Simulation summary

tetragonal LiMg₂Sn₂ (No. 139) by DFT-r2SCAN => net magnetic moment μ 0.00 Bohr magnetons per atom
cubic YbGa₂ (No. 227) by DFT-r2SCAN => cell volume per atom 19.4 A^3/atom [experiment: YbGa2 (P63/mmc): volume = 20.60 Å³/atom (293 K, diffraction)]
KSiP (P63mc) by DFT-r2SCAN => cell volume per atom 23.9 A^3/atom
PbIF (P4/nmm) by r2SCAN+rVV10 => min ω_opt(Γ) 41 cm^-1, maximum zone-center phonon frequency with LO-TO splitting 334 cm^-1, smallest principal static dielectric constant 9.73
orthorhombic GdMn₂B₆ (No. 71) by DFT-r2SCAN => shear modulus 179.5 GPa, modulus of elasticity in tension 416 GPa
Bi4O7 (P212121) by r2SCAN, of the electrons alone, at long wavelengths => optical refractive index 2.551, refractive index anisotropy (Δn) 0.128
NaBBr4 (Cmcm) by DD-r2SCANH with spin-orbit coupling => theoretical band gap 7.13 eV
orthorhombic Na₂PdAs₂ (No. 63) by HSE06 with spin-orbit coupling => theoretical band gap 0.87 eV
cubic TiW₃ (No. 225) by DFT-r2SCAN => cell volume per atom 15.8 A^3/atom
monoclinic Nd₃Dy(BO₃)₄ (No. 6) by DFT-r2SCAN => density ρ 6.02 g/cm3, decomposition energy (negative if stable) 19 meV per atom
PtGeTe (Pca21) by r2SCAN+D4 => net magnetic moment μ 0.00 Bohr magnetons per atom
triclinic MoSiO₄ (No. 2) by DFT-HSE06 => theoretical minimum direct band gap 3.26 eV
trigonal NiThS₂ (No. 156) by DFT-r2SCAN => density ρ 7.17 g/cm3, decomposition energy (negative if stable) 220 meV per atom, E_coh 5.64 eV per atom
tetragonal W₄Tc (No. 87) by DFT-PBE => formation energy from the elements 0.04 eV per atom
Hf2Nb3 (I4/mmm) by DFT-r2SCAN => cell volume per atom 19.6 A^3/atom
Te3O5F2 (P21) by r2SCAN+rVV10 (remark: without LO-TO splitting) => highest-frequency Γ mode without LO–TO splitting 803 cm^-1
trigonal Pb₂SeBr₂ (No. 164) by r2SCAN, of the electrons alone, at long wavelengths => refractive index anisotropy (Δn) 0.495, optical refractive index 2.613
MgPtSi (Pnma) by DFT-r2SCAN => density ρ 8.58 g/cm3, decomposition energy (negative if stable) 5 meV per atom, E_coh 4.79 eV per atom, density of states at the Fermi level 0.28 per eV per atom
cubic RaAu (No. 221) by DFT-PBEsol => cell volume per atom 32.4 A^3/atom
hexagonal Ta₄Cu₃ (No. 191), treated as non-magnetic by DFT-r2SCAN => formation energy from the elements 0.02 eV per atom
orthorhombic Sr₃SnS₄ (No. 42) by DFT-r2SCAN => cell volume per atom 27.4 A^3/atom
trigonal K₃NaP₂O₆F₂ (No. 164) by r2SCAN+rVV10 => total (electronic + ionic) dielectric constant 5.5
tetragonal NaSbN₂ (No. 122) by DFT-r2SCAN => cell volume per atom 15.6 A^3/atom
Na3RhSi (P-6m2) by DFT-r2SCAN => α_sol (flat surface) 31 %, plasmonic quality factor −ε1/ε2 at 633 nm 1.47, reflectivity at 633 nm 67 %, daylight transmittance at a film thickness of 10 nm 55 %, polarization contrast in reflectance at 633 nm 26 points, mean interband contribution to Im ε between 800 and 2500 nm 9.2